Crystal	Space group	Case	Functional	V/N [Å³ per atom]	experimental value
KNiSbBr2Cl4	C2	-	DFT (r2SCAN)	30.2	-
n = 2 Ruddlesden–Popper Ti2Sr3O7	-	(100) biaxial strain, ε = +0.75%	hybrid DFT (HSE06)	13.0	unstrained Ti2Sr3O7 (I4/mmm): volume = 12.92 Å³/atom (diffraction)
epsilon-SnCu3	Pmmn	-1.2% strain applied along the [010] axis	DFT (r2SCAN)	14.0	unstrained SnCu3 (Pmmn): volume = 14.05 Å³/atom (diffraction)
orthorhombic Sn2Te	Cmcm	-	r²SCAN+rVV10	36.2	-
cubic Pt3V	Pm-3m	-	DFT (LDA)	14.3	volume = 14.49 Å³/atom (diffraction)
monoclinic PtGe3SSe3	Cm	-	PET-OMat-S (machine-learned potential)	24.8	-
chalcopyrite cadmium silicon arsenide	-	(100) biaxial strain, ε = -0.75%	DFT (PBEsol)	23.6	-
tetragonal Al3Zn5La2	P-4m2	-	DFT (PBEsol)	19.4	-
orthorhombic TaTi3C3	Cmcm	-	GFN1-xTB (tight binding)	10.4	-
Mo2Ru3Co3	Amm2	-	DFT (PBEsol)	12.5	-
cubic copper aluminate	Fd-3m	at 9 GPa	DFT (PBEsol)	9.1	CuAl2O4 (Fd-3m) at ambient pressure: volume = 9.40 Å³/atom (diffraction)
CaC2-II	C2/c	-	HSE12s	16.1	CaC2 (P-1): volume = 16.32 Å³/atom (diffraction)
beta-mercury sulfide	-	-	hybrid DFT (HSE06)	26.0	volume = 25.05 Å³/atom (diffraction)
perovskite GaLuO3	-	-	DFT (r2SCAN)	10.7	-
tetragonal ZnHgPbTe3	I4mm	at 3 GPa	DFT (PBEsol)	26.5	-
orthorhombic InMgBr3	Pnma	-	DFT (PBEsol)	27.7	volume = 28.69 Å³/atom (diffraction)
hexagonal AgYO2	P63/mmc	-	hybrid DFT (HSE06)	16.5	-
Pt2CoAl2	I4/mmm	-	DFT (r2SCAN)	14.3	-
Ir7Al3	C2/m	-	DFT (r2SCAN)	14.0	-
CsBaTeF	P4/nmm	-	PET-MAD-S 1.6+D3(BJ) (machine-learned potential)	33.8	-
tetragonal AlAgGeS4	I-4	+2% strain applied along the [001] axis	DFT (PBEsol)	22.0	-
hexagonal aluminum nitride	P63/mmc	-	DFT (LDA)	14.8	AlN (P63mc): volume = 10.43 Å³/atom (diffraction)
tetragonal TiCa2O4	I4/mmm	-	MACE-MPA-0 (machine-learned potential)	12.7	-
triclinic ordered CdAs0.75P1.25	P1	-	hybrid DFT (HSE06)	25.0	-